Calculated properties

PBE run on C2 Hf1 Si1 (R3m, #160) finished: ΔH_f = -0.02 eV atom⁻¹
PBE run on Ge2 O8 Sn1 Zr1 (Cmmm, #65) (remark: doubtful: it includes the strain energy of another functional's geometry) finished: ΔH_f = -1.99 eV atom⁻¹
LDA run on Cr3 In1 N1 (Pm-3m, #221) finished: ΔH_f = -0.29 eV atom⁻¹
PBEsol run on Mn1 Ni6 Pt1 (Fm-3m, #225) finished: ΔH_f = -0.07 eV atom⁻¹
PBE run on S3 Se4 Te1 Zr4, free-standing 2D crystal finished: ΔH_f = -1.42 eV atom⁻¹
PBEsol run on Ge1 Pb2 Se3 (P-3m1, #164), P-3m1 order with 17% unlike pairs finished: ΔH_f = -0.42 eV atom⁻¹
PBE run on SnGe5Si10 (P1) (remark: doubtful: it includes the strain energy of another functional's geometry) finished: ΔH_f = 0.06 eV atom⁻¹
PBE run on cotunnite-type zirconium oxide (Pnma, #62) finished: ΔH_f = -3.28 eV atom⁻¹ [measured: ZrO2 (P21/c): formation enthalpy = -1101 kJ/mol (at 298.15 K)]
PET-OMat-S (machine-learned potential) run on GeZn2PAs (P4mm) finished: ΔH_f = 0.10 eV atom⁻¹
PBE+D3(BJ) run on Mo4 S1 Se5 Te2 (P3m1, #156), P3m1 order with 4% unlike pairs finished: ΔH_f = -0.59 eV atom⁻¹
PBEsol run on Ru2P (diruthenium phosphide) (Fm-3m, #225) finished: ΔH_f = -0.30 eV atom⁻¹
PBE+U run on Co2 K2 O7 Sb2 (C2/m, #12) finished: ΔH_f = -1.66 eV atom⁻¹